compound; symmetry; system; measured; method; remark; volume per atom [A^3/atom]
HfNiSi2; Pmn2_1, orthorhombic; -; -; MACE-MPA-0 (machine-learned potential); -; 14.0
lead metagermanate; Cm, monoclinic; +2% uniaxial deformation along [100]; unstrained PbGeO3 (R-3): volume = 17.08 Å³/atom (293 K, diffraction); DFT-PBE; doubtful: it relaxed to a cell whose proportions differ from the given one's by over 8%; 16.7
α-Ta5Si3; I4/mcm; +1.6% biaxial strain in the (001) plane; unstrained Ta5Si3 (I4/mcm): volume = 15.44 Å³/atom (diffraction); PET-OMAD-S (machine-learned potential); -; 15.9
CuSn4; Ccce; -; -; MACE-MPA-0 (machine-learned potential); -; 24.6
Sc2TaNbO8; P2; -2.4% uniaxial strain along [100]; -; MACE-MPA-0 (machine-learned potential); -; 11.9
1T-tin diselenide; P-3m1, trigonal; -1% uniaxial deformation along [1-100]; unstrained SnSe2 (P-3m1): volume = 25.73 Å³/atom (diffraction); PBE+D3(BJ); -; 25.5
PdFe; Pm-3m; -; -; r²SCAN+rVV10; not the ground state; 13.9
CsW2O6; Fd-3m, cubic; -; -; DFT-PBEsol; -; 15.4
KCuO; F-43m, cubic; -; KCuO (I-4m2): volume = 19.82 Å³/atom (diffraction); WC; -; 15.6
8H-silicon carbide; P6_3mc, hexagonal; +3% equibiaxial strain in (0001); unstrained SiC (8-layer polytype, P63mc): volume = 10.34 Å³/atom (diffraction); BLYP; -; 11.4
Y3ScCu4; Im-3m; -1.5% biaxial strain in the (001) plane; -; DFT (r2SCAN); -; 19.5
Cd2SeTe; P3m1; -; -; bond-order (force field); -; 30.7